formula; space group; case; method; remark; result; experiment
TiO2; P42/mnm; on the lattice of SnO2; B3LYP; -; theoretical band gap 3.16 eV; unstrained TiO2 (rutile, P42/mnm): band gap = 3.0 eV
MgGeSe2; P3m1; -; GGA-PBE; -; volume per atom 26.7 Å^3/atom; -
GaP; P63/mmc; -; PET-OMAD-S (machine-learned potential); -; E_form -0.03 eV/atom; GaP (F-43m): formation enthalpy = -101 kJ/mol
HfSi; P63/mmc; at 6 GPa; LAK; -; theoretical band gap 0.00 eV; -
ordered PdIn0.5Al1.5; Fmm2; +2% biaxial strain in the (100) plane; MACE-MPA-0 (machine-learned potential); -; volume per atom 17.7 Å^3/atom; -
WZrS3Se; P3m1; -; r2SCAN+D3(BJ); -; E_form -1.15 eV/atom; -
ordered Ge1.5Si1.5N4; P-6; -; HSE06@PBE; -; theoretical band gap 4.76 eV; -
ordered Sc0.25Ga0.25Al0.5N; Pm; +4.5% biaxial strain in the (010) plane; revPBE; -; electron band mass 0.30 m_e; -
Ga5AlN6; Cm; -; GFN1-xTB (tight binding); without LO-TO splitting; highest phonon wavenumber at q = 0 (without LO–TO splitting) 511 cm-1; -
HfSn3O8; Fmm2; at 3 GPa; GGA-PBEsol; -; "lattice parameter along the a axis 6.342 Å; b-axis length 14.68 Å; unit cell dimension c 14.58 Å; crystal density 3.243 g/cm^3; average nearest-neighbor distance 1.903 Å; ⟨d⟩ from the Sn site to its 4 NNs 1.910 Å"; -
NiAuSn8; C222; -; GGA-PBEsol; -; "density of electronic states g(E) within roughly 0.2 eV on either side of the Fermi level 0.389 states/eV per atom; Voigt–Reuss–Hill shear modulus 24.89 GPa; VRH Young's modulus 66.25 GPa"; -
MgZnSSe; Pmm2; -1% uniaxial strain along [001]; PET-OMat-S (machine-learned potential); -; "total energy per atom referenced to zero strain 0.274 meV/atom; stress along the uniaxial loading direction (positive for tension) -0.384 GPa"; -
ScAlO3; R3c; -; B3LYP; -; theoretical direct band gap 7.022 eV; -
CeCo2GeSi; I4mm; -; GGA-PBE; -; "crystal density 7.497 g/cm^3; average nearest-neighbor distance 2.462 Å; lattice parameter along the a axis 4.027 Å; unit cell dimension c 9.799 Å; ⟨d⟩ from the Ce site to its 22 NNs 3.351 Å"; -
Y2GeSiO7; Cm; -; GGA-PBEsol; -; volume per atom 13.5 Å^3/atom; -
Sn2S3Se; -; sheet; GGA-PBEsol; doubtful; CBM depth below vacuum 5.35 eV; -
Co3Ag; Imm2; +4.5% shear strain between [001] and [010]; GGA-PBEsol; -; "average nearest-neighbor distance 2.423 Å; smallest first-neighbour distance of silver 2.566 Å; maximum distance from Ag to its first-shell neighbors 2.782 Å"; -
Ba2ZrSnO6; P4/mmm; at 3 GPa; CHGNet 0.3.0 (machine-learned potential); -; volume per atom 14.7 Å^3/atom; -
face-centered cubic La; -; -; r2SCAN meta-GGA; -; volume per atom 37.0 Å^3/atom; volume = 37.30 Å³/atom (diffraction)
WSeTe; P-6m2; -; DFT-LDA; -; volume per atom 21.8 Å^3/atom; -
CaZn2P2; P-3m1; -1% biaxial strain in the (0001) plane; GGA-PBEsol; -; "orientationally averaged effective hole mass (harmonic average) 0.218 m_e; total energy per atom referenced to zero strain 2.352 meV/atom; half-trace of the in-plane stress tensor (compression negative) -1.922 GPa"; -
Y2AlSi2; Immm; -0.75% biaxial strain in the (001) plane; r2SCAN meta-GGA; -; "density of electronic states g(E) within roughly 0.2 eV on either side of the Fermi level 0.432 states/eV per atom; total energy per atom referenced to zero strain 1.368 meV/atom; half-trace of the in-plane stress tensor (compression negative) -1.403 GPa"; -
K2CuAs; Cmcm; at 3 GPa; GGA-PBE; without LO-TO splitting; highest phonon wavenumber at q = 0 (without LO–TO splitting) 286 cm-1; -
ordered Mg0.5Zn0.5O; P3m1; +1.5% biaxial strain in the (0001) plane, other dimensions held; r2SCAN meta-GGA; -; theoretical direct band gap 2.344 eV; Mg0.5Zn0.5O (alloy, P63mc): band gap = 4.5 eV (film)
B6N3AsP2; P31m; -; DFT-LDA; -; volume per atom 8.8 Å^3/atom; -
ordered Zr0.5Ti0.5Te2; -; 2D sheet, -1.2% biaxial strain in its plane; PET-OMat-S (machine-learned potential); without LO-TO splitting; highest phonon wavenumber at q = 0 (without LO–TO splitting) 239 cm-1; -
WOSe; P-6m2; -3% uniaxial strain along [0001]; rev-vdW-DF2; -; theoretical band gap 0.00 eV; -
Ca2Si3C; R32; -; DFT-LDA; doubtful: it includes the strain energy of another functional's geometry; E_form -0.17 eV/atom; -
Sn2ZrTiO6; Pmm2; +2% uniaxial strain along [001]; optB88-vdW; -; theoretical direct band gap 1.720 eV; -
Ti3AuC; Pm-3m; -; GGA-PBEsol; -; frequency of the lowest Γ-point optical mode (negative values denote imaginary frequencies) 127.7 cm-1; -
HfNbO4; P21/m; -; SevenNet-l3i5 (machine-learned potential); "doubtful: it relaxed to a cell whose proportions differ from the given one's by over 8%; without LO-TO splitting"; highest phonon wavenumber at q = 0 (without LO–TO splitting) 648 cm-1; -
Ti2CN; P4/mmm; at 6 GPa; GGA-PBEsol; -; "density of electronic states g(E) within roughly 0.2 eV on either side of the Fermi level 0.302 states/eV per atom; avg. Fermi velocity vF 6.176 10⁵ m/s"; -